Formula, Symmetry, System, Method, Remark, Highest zone-center phonon frequency [cm-1], experiment
TaSi, "Pnma, #62", +1% strain applied along the [001] axis, DFT-PBEsol, without LO-TO splitting, 443, -
PbLi2Se2, "P-3m1, #164", -, DFT-PBEsol, without LO-TO splitting, 324, -
HfSn2Se6, R-3, -, rVV10, without LO-TO splitting, 210, -
Al3CuLa2, "P3m1, #156", -, MACE-MPA-0 (machine-learned potential), without LO-TO splitting, 303, -
HgCd2SeTe2, "P3m1, #156", -, PET-OMAD-S (machine-learned potential), without LO-TO splitting, 165, -
Sr2Ir2GaGe, P4mm, -, PET-OMAD-S (machine-learned potential), without LO-TO splitting, 226, -
Nb4CN3, "Pm, #6", -, DFT-PBEsol, without LO-TO splitting, 749, -
Al5P3Sb2, "I-4m2, #119", -, DFT-r2SCAN, without LO-TO splitting, 437, -
CuSiBiS, R3m, -, DFT-PBEsol, without LO-TO splitting, 508, -
orthorhombic WP2, -, (100)-plane biaxial strain: -1%, DFT-PBEsol, without LO-TO splitting, 553, "unstrained WP2 (Cmc21): highest zone-centre phonon 550 cm⁻¹ (single crystal, Raman scattering)"
CrIrTe, Cmcm, -, r2SCAN+D3(BJ), without LO-TO splitting, 350, -
VCrNi8, P4/m, -2.4% biaxial strain in the (001) plane, SevenNet-0 (machine-learned potential), without LO-TO splitting, 286, -
InB3As2Sb2, "P-4m2, #115", -, DFT-PBEsol, without LO-TO splitting, 608, -
hexagonal InGaO3, P63/mmc, +0.75% shear strain between [0001] and [11-20], DFT-PBEsol, without LO-TO splitting, 650, -
SnIrMgLi, "F-43m, #216", -, PET-OMAD-S (machine-learned potential), without LO-TO splitting, 355, -
GaInCu2Se4, "I-4, #82", -1% strain applied along the [110] axis, SevenNet-0 (machine-learned potential), without LO-TO splitting, 208, -